| Formula | Space group | System | Theory | Result | experimental value |
|---|---|---|---|---|---|
| ThCr2Si2-type Co2SrP2 | - | - | PBE | direction-averaged resistivity scaling figure of merit (ρ0λ) 12.80 10⁻¹⁶ Ω m²; product of resistivity and electron mean free path in the ab plane 10.43 10⁻¹⁶ Ω m²; ρ × λ parallel to the c axis 23.47 10⁻¹⁶ Ω m² | - |
| calcite-type AlBO3 | R-3c | - | PBE | volume 8.2 A^3/atom | volume = 7.91 Å³/atom (diffraction) |
| bcc Fe | Im-3m | - | PBEsol | K0 228 GPa | bulk modulus = 170 GPa (α) |
| CoAgCu | Imm2 | - | PBEsol | volume 12.9 A^3/atom | - |
| Nb2TaHfC4 | Cmmm | at 4.5 GPa | PBEsol | theoretical E_gap 0.00 eV | - |
| Cu3AsSe3S | R3m | - | revPBE | density of states N(E) averaged over approximately EF ± 0.2 eV 0.625 states/eV per atom | - |
| Zn2InAl3O8 | R-3m | - | r2SCAN | volume 10.2 A^3/atom | - |
| SnZnPd2La2 | Pc | -2.4% biaxial strain in the (100) plane | PBEsol | maximum first-shell bond length around lanthanum 3.951 angstrom; ε⊥ (normal to the (100) plane) 3.834 % | - |
| MoWSe4 | P-6m2 | -1.5% biaxial strain in the (0001) plane | PBE+D3(BJ) | ε⊥ (normal to the (0001) plane) 0.608 % | - |
| NbAl | P-6m2 | - | r2SCAN | density of states N(E) averaged over approximately EF ± 0.2 eV 0.582 states/eV per atom; Fermi velocity averaged over the Fermi surface 5.330 10⁵ m/s | - |
| TaNbS5 | Pm | - | PBE | ΔHf -0.61 eV per atom | - |
| BaS | P63/mmc | +0.8% uniaxial strain along [1-100] | PBEsol | theoretical smallest valence-to-conduction band gap at the same k-point 2.269 eV | unstrained BaS (NaCl type, Fm-3m): smallest direct gap = 3.94 eV (single crystal, 2 K, direct gap at X point) |